vacancy-ordered double perovskite cesium hexachlorotellurate(IV) by PET-OMAD-S (machine-learned potential) => volume 32 Å³/atom; vs measured: volume 31.65 Å³/atom (diffraction)
zinc-blende gallium mononitride (F-43m, No. 216) by PBEsol => volume 11 Å³/atom; vs measured: GaN (P63mc): volume 11.52 Å³/atom (diffraction)
Cu4SiGeO8 (I-4m2) by vdW-DF-cx => volume 11 Å³/atom
KAgO2 (P21/c) by SevenNet-l3i5+D3(BJ) (machine-learned potential) => volume 15 Å³/atom
AlSc4YN6 (C2/m, No. 12) by PET-MAD-S 1.6 (machine-learned potential) => volume 11 Å³/atom
metallic lithium (Cmcm, No. 63) by WC => volume 20 Å³/atom; vs measured: Li (Im-3m): volume 21.61 Å³/atom (293 K, diffraction)
Zn2CdO3 (R3, No. 146) by SevenNet-0 (machine-learned potential) => volume 14 Å³/atom
AuRbO (I4/mmm, No. 139) by PBEsol => volume 24 Å³/atom
NiCoGeSi (P21/m, No. 11) by PBEsol => volume 12 Å³/atom
ordered CdS0.5Se0.5 (Pmn21, No. 31) by LDA => volume 26 Å³/atom
ordered Ta1.5Nb0.5GeSe (C2, No. 5) by PBE => volume 18 Å³/atom
NbBiCl8 (P2, No. 3) by PBE+D3(BJ) => volume 29 Å³/atom